NaLiMn₂S₄ [Pm] | PBE | magnetic moment per atom 1.00 μB per atom
CdRuPSb [R3m] | PBE | mean atomic volume 23.5 Å³/atom
wurtzite indium antimonide | WC | mean atomic volume 35.2 Å³/atom [lab value: InSb (F-43m): volume 33.85 Å³/atom (diffraction)]
ordered Mg₀.₅Zn₀.₅O [P3m1], P3m1 atomic arrangement with 17% mixed pairs | r²SCAN | formation energy -2.25 eV atom⁻¹
Sn₂Ge₂SeTe₃ [Pm], +0.5% equibiaxial strain in (001) | GW (G₀W₀@PBE) | calculated band gap 0.63 eV
MgSc₄CdAl₂ [R3̄m] | revPBE (remark: doubtful: it includes the strain energy of another functional's geometry) | formation energy -0.29 eV atom⁻¹
Mg2Pd3O8 [P63mc] | PET-OMAD-S (machine-learned potential) | mean atomic volume 11.1 Å³/atom
ordered CdSe₀.₇₅Te₀.₂₅ [P3m1] | PBEsol (remark: doubtful: the gap is so narrow that the bands may be crossed or inverted) | calculated direct band gap 0.051 eV
Al₄ZrC₄ [P3̄m1], under uniaxial strain of -2% in the [11̄00] direction | PET-MAD-S 1.6 (machine-learned potential) | energy relative to the unstrained structure 4.639 meV per atom | uniaxial stress σ (positive in tension) -6.272 GPa
CdHgSTe [R3m], at p = 1.5 GPa | PBEsol+D3 (remark: without LO-TO splitting) | maximum zone-center phonon frequency (no LO-TO splitting) 298 1/cm
quartz (silica) [P3₁21], under uniaxial strain of -1% in the [0001] direction | non-SCC DFTB (tight binding) | energy relative to the unstrained structure 0.253 meV per atom | uniaxial stress σ (positive in tension) -0.676 GPa
Fe₂CoNi [P4mm] | PBEsol | lattice parameter a 2.883 Å | unit-cell edge length c 15.82 Å | crystal density 8.687 g/cm³ | avg. NN distance r_NN 2.424 Å